optB88-vdW predicts that TaNbS3Se (space group P3m1) (ε_biax = -0.8% in the (0001) plane) has a calculated electronic band gap of 0.0 eV.

TPSS gives tungsten molybdenum nitride (WMo3N4) (space group P-3m1) a calculated electronic band gap of 0.0 eV.

HSE06@PBE predicts that Ba2ZrPbO6 (space group Fm-3m) (-3% biaxial strain in the (001) plane) has a calculated electronic band gap of 4.1 eV.

HSE06@PBE gives vacancy-ordered double perovskite Cs2SnBr6 a calculated electronic band gap of 2.5 eV.

r²SCAN gives Al2AsSb (space group P3m1) (uniaxially strained by -1% along [0001]) a calculated electronic band gap of 0.7 eV.

Experimentally, unstrained Si (4H, P63/mmc) has an optical gap of 1.2 eV (single crystal). GW (G0W0@LDA) gives lonsdaleite Si (ε_biax = +2.4% in the (0001) plane) a calculated electronic band gap of 1.0 eV.

HSE06@PBE gives tetragonal double perovskite Sr2CdWO6 (space group I4/m) (at 10 GPa) a calculated electronic band gap of 4.9 eV.

r2SCAN+rVV10 predicts that zirconium tin sulfide (ZrSnS4) (space group P2/m) has a calculated electronic band gap of 0.0 eV.

r2SCAN+D3(BJ) predicts that BiSbCl3I3 (space group P3) has a calculated electronic band gap of 2.4 eV.

PBE predicts that tin indium oxide (Sn3In2O6) (space group I4/mmm) has a calculated electronic band gap of 0.3 eV.

rev-vdW-DF2 gives Sn2OH2 (space group C2/m) (ε_biax = +0.75% in the (010) plane) a calculated electronic band gap of 0.4 eV.

r²SCAN gives CuAl3 intermetallic (space group I4/mmm) (fixed AgAl3 cell) a calculated electronic band gap of 0.0 eV.

PBEsol predicts that SnSiC2 (space group P3m1) has a calculated electronic band gap of 0.0 eV.

PBEsol predicts that 1T-Li2MnO2 (uniaxially strained by +1% along [0001]) has a calculated electronic band gap of 1.0 eV.

Experimentally, Nb3Pb (Pm-3n) has a band gap of 0 eV (A15, a metal, no gap). r²SCAN predicts that A15 Nb3Pb has a calculated electronic band gap of 0.0 eV.

In the lab, AgCuS (room-temperature orthorhombic (beta), Cmc21) shows a band gap of 0.9 eV (optical diffuse reflectance). LDA gives silver copper sulfide (AgCuS) (space group Cmcm) (remark: doubtful: it relaxed to a cell whose proportions differ from the given one's by over 8%) a calculated electronic band gap of 0.7 eV.